DFT results

## BiO₂ in C2/c, no. 15
MS1 results
theoretical bandgap: 1.50 eV
measured: optical gap = 2.0 eV (at an unstated temperature)

## SnTa, slab cut parallel to the (001) plane, approximately 11 Å thick
HSE06 results
theoretical bandgap: 0.00 eV

## Ni8Cu in I4/mmm
PBEsol+DMFT results
theoretical bandgap: 0.00 eV

## Cu2Ge3O8 in C2/m
r²SCAN+D3(BJ)-ATM results
remark: not the ground state
theoretical bandgap: 0.78 eV